Simulation summary

Compound	Symmetry	System	Method	Theoretical band gap Eg [eV]	measured
CdSnBi2	Pmmn, #59	-	revTPSS	0.00	-
Pt7Ni5	Pmm2	-1% biaxial strain in the (010) plane	HSE12	0.00	-
MnGeI4	C2/m, #12	-	r2SCANh	2.98	-
C4H15B11Br6Pb	P-1, #2	-	DD-RSH-CAM	6.52	-
Ni5GeS2	I4/mmm, #139	-	PBEsol+DMFT	0.00	-
MnAu2Ag6	P-1, #2	+1% uniaxial strain parallel to [100]	v2-sregTM	0.00	-
CdTiN2	I41/amd, #141	lattice parameters set to CdHfN2 values	DFT-HSE06	1.13	-
C2H12Ga2N2	P21/c, #14	applied [001]–[010] shear of +0.75%	DD-r2SCANH	7.85	-
Ga2TeS	R3m, #160	-2% uniaxial strain parallel to [1-100]	GW (G0W0@r2SCAN)	1.63	-
Li2InAlS2TeSe	P1, #1	-	DFT-HSE06	3.02	-
LaSO	Cmce	+3.6% shear strain between [100] and [001]	GW (G0W0@r2SCAN)	3.07	LaSO (Cmce): optical gap = 2.56 eV (the onset of absorption within the sulphur pairs, at an unstated temperature, by diffuse reflectance, on a powder)
FrK2Ag3Sb2	R-3m, #166	lattice parameters set to FrRb2Ag3Sb2 values	DD-PBE0	1.66	-